Q: What does SevenNet-l3i5 (machine-learned potential) give for Sr2PtTeO6 [I4/m] (-1.5% biaxial strain in the (100) plane)?
A: The atomic volume is 13.7 Å³ per atom.

Task: estimate the PBEsol result for ZrSi2O6 [C2].
Answer: atomic volume 15.7 Å³ per atom

Task: estimate the r²SCAN result for half-Heusler YNiBi [F-43m].
Answer: atomic volume 22.4 Å³ per atom

Task: estimate the rigid-ion Morse (force field) result for Mg5ZnO6 [Cmmm] (+0.5% biaxial strain in the (001) plane).
Answer: atomic volume 9.5 Å³ per atom

Task: estimate the r2SCAN+rVV10 result for AgCrP2Se6 [#5].
Answer: atomic volume 23.3 Å³ per atom

Q: What does PBEsol give for 27R-CSi (+2% equibiaxial strain in (0001))?
A: The atomic volume is 10.7 Å³ per atom.
Experiment gives unstrained CSi (27-layer polytype, R3m) a volume of 10.34 Å³/atom (diffraction).

Task: estimate the PBEsol result for diamond-cubic Ge [#227].
Answer: atomic volume 23.5 Å³ per atom
Measurements on it find a volume of 22.63 Å³/atom (diffraction).

Q: What does PBE+D3 give for 9R Li?
A: The atomic volume is 18.8 Å³ per atom.
Measurements on it find a volume of 21.06 Å³/atom (20 K, diffraction).

Task: estimate the PET-MAD-S 1.6 (machine-learned potential) result for AlBiPd6 [#123] (-0.5% axial strain in the [001] direction).
Answer: atomic volume 15.9 Å³ per atom

Task: estimate the PBE result for IrMn3 [#194] (-2.25% axial strain in the [1-100] direction).
Answer: atomic volume 11.6 Å³ per atom

Task: estimate the PBE result for Li6Fe2Zn5 [I-43m].
Answer: atomic volume 14.6 Å³ per atom

Q: What does rigid-ion Morse (force field) give for anatase-type O2Zr (+1.5% equibiaxial strain in (001))?
A: The atomic volume is 14.5 Å³ per atom.
In the lab, unstrained O2Zr (P21/c) shows a volume of 11.88 Å³/atom (diffraction).

Task: estimate the PBE result for ReTe2 [#205] (+0.8% equibiaxial strain in (110)).
Answer: atomic volume 23.8 Å³ per atom

Task: estimate the PET-OMat-S (machine-learned potential) result for Al4CoCuNi2 [#47] (+1% axial strain in the [010] direction).
Answer: atomic volume 12.2 Å³ per atom

Task: estimate the vdW-DF-C09 result for Mg10GeBi [C2].
Answer: atomic volume 22.6 Å³ per atom

Q: What does MACE-MPA-0 (machine-learned potential) give for Fe2Mn [#12] (-1.2% axial strain in the [001] direction)?
A: The atomic volume is 10.6 Å³ per atom.

Q: What does PBE+D3(BJ) give for GaInSeTe [#164] (+1% equibiaxial strain in (0001))?
A: The atomic volume is 30.0 Å³ per atom.

Q: What does PBEsol+D3 give for Cl3HRb4 [#123] (-1.5% equibiaxial strain in (100))?
A: The atomic volume is 33.1 Å³ per atom.

Task: estimate the PET-OMAD-S (machine-learned potential) result for AlGaTi2 [#47] (+1% equibiaxial strain in (001)).
Answer: atomic volume 15.6 Å³ per atom

Q: What does rSCAN give for zinc-blende GaP [#216]?
A: The atomic volume is 20.5 Å³ per atom.
Experimentally, it has a volume of 20.24 Å³/atom (diffraction).

Q: What does PET-OMAD-S (machine-learned potential) give for In3GaP4 [Pmmm] (at 1.5 GPa)?
A: The atomic volume is 19.5 Å³ per atom.

Q: What does PBE+D3(BJ) give for Se3Te5W4 [#6] (+0.5% equibiaxial strain in (001))?
A: The atomic volume is 23.1 Å³ per atom.

Task: estimate the PET-OMat-S (machine-learned potential) result for KScHf2Se6 [Amm2].
Answer: atomic volume 28.9 Å³ per atom

Task: estimate the rev-vdW-DF2 result for GeO4Sn2Zn [#8] (at 4 GPa).
Answer: atomic volume 14.2 Å³ per atom